Calculated properties

compound	symmetry	case	method	volume [A^3/atom]	experiment
GaCuI4	I-4, no. 82	-	GGA-PBEsol	35.5	volume = 35.91 Å³/atom (diffraction)
WVNbO8	Cm, no. 8	-	PET-MAD-S 1.6 (machine-learned potential)	13.4	-
TiHf2CN2	Imm2, no. 44	+2.25% (001) biaxial strain	GGA-PBEsol	11.5	-
Ni3Sn2Sb2	C2/m	-1% biaxial strain in the (001) plane	r²SCAN	17.9	-
Nb2SnNiO8	C2/m, no. 12	+1% (001) biaxial strain	PET-OMat-S (machine-learned potential)	14.4	-
SnCdSi2O7	C2, no. 5	-	r²SCAN	11.9	-
Cr2HfZrN4	Cmmm	-1.5% biaxial strain in the (001) plane	GGA-PBE	10.5	-
WK2Cl6	Fm-3m, no. 225	1 GPa	r²SCAN	24.9	-
TiSiO4	P-3m1, no. 164	6 GPa	r²SCAN	19.2	-
AuNaSe	P4/nmm, no. 129	-	WC	21.1	-
Cd4SrS5	R-3m, no. 166	-	MACE-MPA-0 (machine-learned potential)	22.1	-
NaInO	P4/mmm, no. 123	-	PET-OMat-S (machine-learned potential)	17.4	-
SnGe7	P3m1	-	DFT-LDA	24.0	-
Pb2ZrTiO6	Pmm2	-	GGA-PBE	14.4	-
α-Si3N4	P31c	+0.8% uniaxial strain along [11-20]	GGA-PBE	10.8	unstrained Si3N4 (P31c): volume = 10.49 Å³/atom (diffraction)
LiSnH3	P4mm	-	MACE-MPA-0 (machine-learned potential)	17.9	-
AgCs2SbBr6 double perovskite	-	-	r²SCAN	35.4	-
diamond cubic Si	Fd-3m	-	r²SCAN	20.2	volume = 20.02 Å³/atom (298 K, diffraction)
Zn2CaP2	P-3m1, no. 164	-1.5% (11-20) biaxial strain	PBE+D3	18.4	unstrained Zn2CaP2 (P-3m1): volume = 19.31 Å³/atom (diffraction)
AlGa3As4	Pmm2, no. 25	+1% (100) biaxial strain	GFN1-xTB (tight binding)	23.7	-
HfSiC2	Pmm2, no. 25	-	GGA-PBEsol	12.3	-
MgCdSe2	R3m	-	GGA-PBEsol	27.2	-
NaPb3	Pm-3m	-	GGA-PBE	30.2	volume = 29.13 Å³/atom (diffraction)
CdHgSTe	P3m1	-0.8% biaxial strain in the (0001) plane	GGA-PBE	31.5	-